Computed values

In5P3Sb2 (R3m), Si_{Sb} center (site 2 of 2), 25% Si
functional: PBEsol
lattice constant a: 4.270 Å
lattice constant c: 53.37 Å
mean distance from the doped site to its 4 nearest neighbours: 2.600 Å
change in volume per atom: -2.784 %

CaB3C3 (R3m), Y_{Ca} center, 1 in 4
functional: r²SCAN
substitution energy: -1.04 eV

NiCoSi4 (R-3m), (11-20) surface, 7.6 Å film
functional: PBE
mean distance to the nearest neighbour: 2.321 Å
distance between the film's outermost nuclei: 5.834 Å
shortest distance between two atoms: 2.293 Å

Ba3Rb (P63/mmc)
functional: LDA
volume: 58.4 Å³ per atom

BiNi2Y2Sb (R3m), (11-20) facet, 6.7 Å film
functional: PBEsol
surface energy: 1.36 J/m²

PtHfS2Se2 (Imm2), (110) facet, 5.3 Å film
functional: RPBE
remark: doubtful: it includes the strain energy of another functional's geometry
surface energy: 0.37 J/m²

Cu3Ge (P-6m2), O_{i} (q = 0) center, 36-atom cell, Cu-rich
functional: PBEsol
remark: doubtful
defect formation energy: -0.76 eV

Ga5P2As3 (Cm), (010) facet, 3.9 Å film
functional: HSE06@PBE
calculated band gap: 2.32 eV
experiment: bulk GaAs0.6P0.4 (alloy, F-43m): band gap 1.91 eV (300 K)

PtFeMn (P3m1), (11-20) facet, 3.9 Å film
functional: LDA
remark: doubtful
mean distance to the nearest neighbour: 2.296 Å
distance between the film's outermost nuclei: 2.685 Å
shortest distance between two atoms: 2.076 Å

ZrHfSe2Te2 (P2/m), 2D form, 2 layers
functional: LDA
work function: 5.26 eV

WSi2, (101) film, about 9 Å thick
functional: PBE
density of states within about 0.2 eV of the Fermi level: 0.441 states/eV per atom

GeS2 (C2/m)
functional: r²SCAN+D3(BJ)
lattice constant a: 10.71 Å
lattice constant b: 5.855 Å
lattice constant c: 5.935 Å

LiMgP (P-62m), (10-10) facet, 22.7 Å film
functional: LAK
electron affinity: 3.10 eV

WHf (Pm-3m), (110) facet, 9.3 Å film
functional: LDA
work function: 4.65 eV

Ni (Fm-3m)
functional: revPBE
remark: doubtful
net moment: 0.61 μB per atom
experiment: saturation moment per atom 0.61 μB (fcc)

α-GeS, 2D form, 2 layers
functional: PBE0@PBE
calculated smallest direct gap: 2.792 eV
experiment: bulk GeS (Pnma): smallest direct gap 1.6 eV (single crystal, room-temperature absorption)

InTaS2 (P-6m2)
functional: PBE
density of states within about 0.2 eV of the Fermi level: 0.374 states/eV per atom
mean Fermi velocity: 4.885 10⁵ m/s

GeSi5C6 (P3m1), neutral Cu interstitial, 48-atom cell
functional: r²SCAN
largest shift of a host atom: 0.118 Å

In3PAsSb (P3m1), (11-20) facet, 4.3 Å film
functional: MS2
electron affinity: 3.62 eV

Ga2Al4In2As5N3 (Pm)
functional: PBEsol
energy of formation: -0.30 eV per atom

PbBaS2 (R-3m)
functional: GLLB-SC
calculated band gap: 3.34 eV

Al2CS (R3m), (11-20) facet, 3.4 Å film
functional: LDA
electron affinity: 2.94 eV

Na2KSbS4 (I-42m), (001) facet, 7.8 Å film
functional: PBEsol
calculated smallest direct gap: 2.369 eV

rutile GeO2, (001) facet, 5.8 Å film
functional: PBE0@PBE
ionization potential: 9.99 eV

rocksalt KCl, (110) facet, 11.0 Å film
functional: LDA
ionization potential: 5.74 eV
experiment: KCl (Fm-3m): ionisation energy 8.6 eV (slow-electron absorption)

ullmannite-type NiSbSe, Ni_{Se} (q = 0) center, 24-atom cell, from the pure elements
functional: PBE
remark: doubtful: it includes the strain energy of another functional's geometry
defect formation energy: 1.63 eV

WMoSe2Te2 (Pmn21), sheet, 2 layers
functional: PBE+D3(BJ)
remark: doubtful
work function: 4.44 eV

monoclinic Cr5Te8 (C2/m), neutral Te vacancy (site 1 of 3), 26-atom cell
functional: PBEsol
mean outward shift of the defect site's first shell of neighbours: 0.081 Å
largest shift of a host atom: 0.101 Å

Zn3SO2 (Cmc21), (110) facet, 10.4 Å film
functional: PW91
remark: doubtful: it includes the strain energy of another functional's geometry
surface energy: 0.68 J/m²

ScSbSeTe2 (R3m), Sb_{Te} (q = 0) center (next to 3 Sb), under -1% of biaxial strain in the (0001) plane (on the ordered crystal's own axes), 35-atom cell
functional: r²SCAN
density of states within about 0.4 eV of the Fermi level: 0.101 states/eV per atom

β-SbO2 (C2/c), (110) facet, 7.9 Å film
functional: PBEsol
work function: 6.35 eV

rhombohedral GeSe, 2D form, 5 layers
functional: PBEsol
remark: doubtful
work function: 5.24 eV
experiment: GeSe (Pnma): work function 5.27 eV (photoemission)